Simulation summary

indium sulfide InS [Pnnm, no. 58]; r2SCAN+D4; cell volume per atom 24 Å³/atom; vs experiment: volume = 23.29 Å³/atom (diffraction)
W3Sn intermetallic [Pm-3n, no. 223]; SCAN; cell volume per atom 16 Å³/atom
titanium tantalum carbide Ti2Ta2C3 [C2/m, no. 12]; PET-OMAD-S (machine-learned potential); cell volume per atom 12 Å³/atom
SrCaNi2Sn2Ge4 [Amm2, no. 38], 1/1 superlattice; r²SCAN; cell volume per atom 20 Å³/atom
Mg5Y intermetallic [Cmmm, no. 65]; r²SCAN; cell volume per atom 24 Å³/atom
Ta6AlGa intermetallic [Amm2, no. 38], 1/1 superlattice; PBEsol; cell volume per atom 17 Å³/atom
Zr2Sn2S5Se2Te [P3m1, no. 156], 4/4 superlattice; r2SCAN+D3(BJ); cell volume per atom 25 Å³/atom
TiCu5 intermetallic [Cmmm, no. 65]; r2SCAN+rVV10; cell volume per atom 12 Å³/atom
vanadium boride VB [Pnma, no. 62]; PET-MAD-S 1.6 (machine-learned potential); cell volume per atom 9 Å³/atom; vs experiment: VB (Cmcm): volume = 9.43 Å³/atom (diffraction)
W; WC; cell volume per atom 16 Å³/atom; vs experiment: volume = 15.85 Å³/atom (diffraction)
Y2CS [R3m, no. 160]; PBEsol; cell volume per atom 19 Å³/atom
SnPbBiSbO4Cl2 [Cm, no. 8], 2/2 superlattice; r²SCAN; cell volume per atom 19 Å³/atom
Au [Im-3m, no. 229]; PBEsol; cell volume per atom 17 Å³/atom; vs experiment: Au (Fm-3m): volume = 16.88 Å³/atom (293 K, diffraction)
W4BC [P2/c, no. 13], 1/1 superlattice; r²SCAN; cell volume per atom 13 Å³/atom
NbAu4Ag intermetallic [P4/mmm, no. 123]; PBEsol; cell volume per atom 17 Å³/atom
magnesium zinc selenide Mg3ZnSe4 [P-43m, no. 215]; PET-MAD-S 1.6 (machine-learned potential); cell volume per atom 25 Å³/atom
cobalt lithium germanide Co2LiGe [Fm-3m, no. 225]; r²SCAN; cell volume per atom 11 Å³/atom; vs experiment: volume = 11.41 Å³/atom (diffraction)
vanadium iron silicide VFe2Si [F-43m, no. 216]; SevenNet-0 (machine-learned potential); cell volume per atom 11 Å³/atom; vs experiment: VFe2Si (Fm-3m): volume = 11.15 Å³/atom (diffraction)
Cd2In2BiSbSe2 [Pm], 1 + 1 superlattice; PET-OMat-S (machine-learned potential); cell volume per atom 34 Å³/atom
MgIrRuCoC [Pmmm, no. 47], 3/3 superlattice; PBEsol; cell volume per atom 12 Å³/atom
CaCuAuSn2 intermetallic [P2/m, no. 10], 1/1 superlattice; r2SCAN+D3(BJ); cell volume per atom 22 Å³/atom
Ir3Rh3Sn2 intermetallic [R-3m, no. 166], 1/1 superlattice; r²SCAN; cell volume per atom 15 Å³/atom
MnP-type IrSi [Pnma]; r²SCAN; cell volume per atom 14 Å³/atom; vs experiment: volume = 13.99 Å³/atom (diffraction)
indium gallium arsenide InGaAs2 [P3m1, no. 156], 3/3 superlattice; HSE06; cell volume per atom 26 Å³/atom